DFT results

| compound | space group | system | measured | method | remark | result |
|---|---|---|---|---|---|---|
| Co5Pd3Si8 | Cm | - | - | r²SCAN | - | density of states N(E) averaged over approximately EF ± 0.4 eV 0.276 states/eV per atom |
| Au3Li2F6 | C2/m | - | - | r2SCAN+D4 | doubtful: the average over energy may be far from the value at the Fermi level itself, and can even change the other way | density of states N(E) averaged over approximately EF ± 0.4 eV 0.385 states/eV per atom |
| TaNb2N3 | P21/m | -1% uniaxial strain along [001] | - | r²SCAN | - | density of states N(E) averaged over approximately EF ± 0.4 eV 0.392 states/eV per atom; total energy per atom referenced to zero strain 0.724 meV/atom; uniaxial normal stress (compression negative) -2.076 GPa |
| HgCs2GeBr6 | P4/mmm | -3% equibiaxial strain in (001), other strain components zero | - | LDA | - | density of states N(E) averaged over approximately EF ± 0.4 eV 0.070 states/eV per atom |
| Pt3Ru3Ce2B4 | P6/mmm | uniaxial ε_[0001] = +1.5%, ε⊥ = 0 | - | PBEsol | doubtful | density of states N(E) averaged over approximately EF ± 0.4 eV 1.030 states/eV per atom; spin polarisation near the Fermi level 15.96 %; maximum atom-resolved spin moment 0.258 μB |
| RuCoTi2Si8 | P2/m | - | - | PBE | - | density of states N(E) averaged over approximately EF ± 0.4 eV 0.411 states/eV per atom |
| AlV2 | P42/mnm | biaxially strained by -3.6% in the (001) plane | - | r²SCAN | - | density of states N(E) averaged over approximately EF ± 0.4 eV 0.814 states/eV per atom; total energy per atom referenced to zero strain 37.82 meV/atom; direction-averaged in-plane stress σip (positive for tension) -13.03 GPa |
| SnMo6S8 Chevrel phase | - | uniaxial [0001] strain of +0.8% | - | PBEsol | doubtful | density of states N(E) averaged over approximately EF ± 0.4 eV 0.468 states/eV per atom |
| Sb2BiClI2 | Pmc21 | - | - | r2SCAN+D3(BJ)-ATM | - | density of states N(E) averaged over approximately EF ± 0.4 eV 0.169 states/eV per atom |
| LaThW2B8 | Amm2 | -0.75% biaxial strain in the (001) plane | - | r²SCAN | - | density of states N(E) averaged over approximately EF ± 0.4 eV 0.229 states/eV per atom; total energy per atom referenced to zero strain 1.985 meV/atom; direction-averaged in-plane stress σip (positive for tension) -3.893 GPa |
| CoNi3Si8 | Pm-3m | - | - | AM05 | doubtful | density of states N(E) averaged over approximately EF ± 0.4 eV 0.184 states/eV per atom |
| TaSiC2 | P3m1 | at 3 GPa | - | RPBE | - | density of states N(E) averaged over approximately EF ± 0.4 eV 0.300 states/eV per atom |
| Ga2ScY3N6 | Pmmm | at the lattice parameters of Y3ScIn2N6 | - | LDA | - | density of states N(E) averaged over approximately EF ± 0.4 eV 0.140 states/eV per atom |
| NbRuSr2O6 | P4/mbm | - | - | PBE | - | density of states N(E) averaged over approximately EF ± 0.4 eV 0.279 states/eV per atom; spin polarisation near the Fermi level -40.77 %; maximum atom-resolved spin moment 0.668 μB |
| Nb2ZrHfO8 | P422 | at the lattice parameters of HfZrTi2O8 | - | PBE | doubtful | density of states N(E) averaged over approximately EF ± 0.4 eV 0.575 states/eV per atom |
| klockmannite CuSe | P63/mmc | +2.4% uniaxial strain along [0001] | - | optB88-vdW | - | density of states N(E) averaged over approximately EF ± 0.4 eV 0.324 states/eV per atom |
| Hf5N5O2 | C2/m | - | - | SCAN | - | density of states N(E) averaged over approximately EF ± 0.4 eV 0.102 states/eV per atom |
| Ba4BiAsSb2O12 | I4/mmm | +2% uniaxial strain along [001] | - | PBEsol | - | density of states N(E) averaged over approximately EF ± 0.4 eV 0.071 states/eV per atom; total energy per atom referenced to zero strain 3.002 meV/atom; uniaxial normal stress (compression negative) 3.326 GPa |
| ZnV2O4 | I41/amd | - | ordered moment = 0.65 μB (for V, 1.8 K, neutron powder diffraction) | PBE | - | density of states N(E) averaged over approximately EF ± 0.4 eV 0.625 states/eV per atom; maximum atom-resolved spin moment 1.340 μB |
| spinel mercury thiochromite | - | uniaxial [110] strain of -2% | unstrained HgCr2S4 (Fd-3m): ordered moment = 2.71 μB (for Cr, 4.2 K) | PBEsol | - | density of states N(E) averaged over approximately EF ± 0.4 eV 0.242 states/eV per atom; spin polarisation near the Fermi level 86.05 %; maximum atom-resolved spin moment 2.862 μB; total energy per atom referenced to zero strain 2.217 meV/atom; uniaxial normal stress (compression negative) -1.766 GPa |
| NbSn2 | Fddd | -0.5% uniaxial strain along [010] | - | LDA | - | density of states N(E) averaged over approximately EF ± 0.4 eV 0.517 states/eV per atom; total energy per atom referenced to zero strain 0.234 meV/atom; uniaxial normal stress (compression negative) -0.730 GPa |
| AlNb4Te8 | F-43m | biaxially strained by +1.5% in the (111) plane | - | rev-vdW-DF2 | - | density of states N(E) averaged over approximately EF ± 0.4 eV 0.535 states/eV per atom |
| Mo4Hf8CN3 | P-3m1 | - | - | r²SCAN | - | density of states N(E) averaged over approximately EF ± 0.4 eV 0.808 states/eV per atom |
| Si5GeSb8 | Pm | - | - | PBEsol | - | density of states N(E) averaged over approximately EF ± 0.4 eV 0.323 states/eV per atom |
| AlTi6SiC4 | P-6m2 | biaxially strained by -2.25% in the (0001) plane | - | r²SCAN | - | density of states N(E) averaged over approximately EF ± 0.4 eV 0.304 states/eV per atom |
| Nb3TaS8 | P3m1 | - | - | PBE | doubtful | density of states N(E) averaged over approximately EF ± 0.4 eV 0.671 states/eV per atom |
| PtSn4Se10 | P-3m1 | uniaxial [11-20] strain of +3% | - | vdW-DF-cx | - | density of states N(E) averaged over approximately EF ± 0.4 eV 0.118 states/eV per atom |
| Al8Ag2PtRu | C2 | - | - | PBE | - | density of states N(E) averaged over approximately EF ± 0.4 eV 0.456 states/eV per atom |
| Sn3HfSe8 | Pm-3m | at 2 GPa | - | PW91 | - | density of states N(E) averaged over approximately EF ± 0.4 eV 0.715 states/eV per atom |
| Co8Si3Ge | Pm | opposite spins on successive (010) layers | - | PBEsol | - | density of states N(E) averaged over approximately EF ± 0.4 eV 1.035 states/eV per atom; relative energy (reference: run with ferromagnetic initial moments) 4.13 meV per Co atom |
| Pt3VSe8 | P-3m1 | uniaxial [1-100] strain of +2% | - | LAK | - | density of states N(E) averaged over approximately EF ± 0.4 eV 0.351 states/eV per atom; spin polarisation near the Fermi level 43.78 %; maximum atom-resolved spin moment 1.874 μB |
| VMoW2S8 | Pmm2 | biaxially strained by -0.75% in the (010) plane | - | GFN1-xTB (tight binding) | - | density of states N(E) averaged over approximately EF ± 0.4 eV 0.372 states/eV per atom; total energy per atom referenced to zero strain 0.979 meV/atom; direction-averaged in-plane stress σip (positive for tension) -1.391 GPa |